compound; symmetry; theory; result; observed
monoclinic Li2ThCl6 (lithium thorium chloride); C2/m; r2SCAN+rVV10; calculated lowest direct bandgap 4.92 eV; -
tetragonal BaAg2TiS4 (barium silver titanium sulfide); I-42m; HSE06; calculated lowest direct bandgap 1.37 eV; -
orthorhombic CsTiBO4; Imm2; HSE06; calculated lowest direct bandgap 5.00 eV; -
rhombohedral SrSb2S4; R-3m; HSE06; "calculated lowest direct bandgap 1.42 eV; calculated Eg^SOC 1.34 eV"; -
rhombohedral KTa(PO4)2; R-3; HSE06; calculated lowest direct bandgap 5.50 eV; -
CsHgBr3; P3121; HSE06; calculated lowest direct bandgap 2.40 eV; CsHgBr3 (trigonal noncentrosymmetric, P32): band gap = 3.0 eV (powder, UV-vis diffuse reflectance)
LuOCl; R-3m; HSE06; calculated lowest direct bandgap 6.36 eV; -
orthorhombic intermetallic K2CdSn4; Imm2; HSE06; calculated lowest direct bandgap 1.03 eV; -
Mg4H7F; Cm; HSE06; calculated lowest direct bandgap 5.73 eV; -
orthorhombic K2AgVSe4 (potassium silver vanadium selenide); Fddd; HSE06; calculated lowest direct bandgap 2.00 eV; -
Na2PtSe2; Cmc21; HSE06; calculated lowest direct bandgap 2.42 eV; -
cubic LaH3; -; HSE06; "calculated lowest direct bandgap 0.42 eV; mass density 5.50 g/cm³; energy relative to competing phases 12 meV per atom"; optical gap = 1.87 eV, density = 5.36 g/cm³ (cubic, 298 K)